## Cu2O (Pn-3m), (111) surface, 7.2 Å film
DFT-r2SCAN results
computed VBM–CBM gap: 0.7 eV
experiment: bulk Cu2O (Pn-3m): band gap = 2.2 eV (direct)

## clinoenstatite-type GeMgO3(001) surface, film thickness 10.2 Å
PW91 results
computed VBM–CBM gap: 2.6 eV
experiment: bulk GeMgO3 (Pbca): optical gap = 5.68 eV (polycrystal, 295 K, diffuse reflectance)

## Al3BP4 (P-43m)
AM05 results
computed VBM–CBM gap: 1.0 eV

## wurtzite CdTe
DFT-PBEsol results
computed VBM–CBM gap: 0.7 eV
experiment: CdTe (P63mc): band gap = 1.47 eV (film, UV-Vis absorption)

## Al6PSb5 (Cm)
HSE03 results
computed VBM–CBM gap: 1.5 eV

## K2PbSiTe4 (C2/m)
WC results
computed VBM–CBM gap: 0.0 eV

## CoTe(11-20) surface (P63/mmc), film thickness 5.9 Å
DFT-PBEsol results
computed VBM–CBM gap: 0.0 eV

## As2Ga2In3P3(010) surface (Cm), film thickness 8.3 Å
DFT-PBE results
computed VBM–CBM gap: 1.2 eV

## GeHfO8SiSn (Imm2)
HSE06@PBE results
computed VBM–CBM gap: 3.8 eV

## GeSi5(010) surface (Imm2), H-terminated 11.6 Å slab
DFT-r2SCAN results
computed VBM–CBM gap: 1.2 eV

## AlO3Sc(11-20) surface (R3c), film thickness 10.2 Å
r2SCAN0 results
computed VBM–CBM gap: 6.7 eV

## graphite (C) (P63/mmc)
MS2 results
computed VBM–CBM gap: 0.0 eV
experiment: band gap = 0.0 eV (graphite, 0 K)

## CoGe2NiPd2Si2 (Pm)
DFT-PBEsol results
computed VBM–CBM gap: 0.0 eV

## wurtzite AlAs(10-10) surface, film thickness 13.9 Å
r2SCAN+D4 results
computed VBM–CBM gap: 1.8 eV
experiment: bulk AlAs (zinc blende, F-43m): band gap = 2.1 eV (photoresponse of surface barrier contact)

## Sc4SeS5, sheet
DFT-r2SCAN results
computed VBM–CBM gap: 1.6 eV

## zinc-blende GaP
DFT-r2SCAN results
computed VBM–CBM gap: 1.9 eV
experiment: band gap = 2.3 eV (p-type)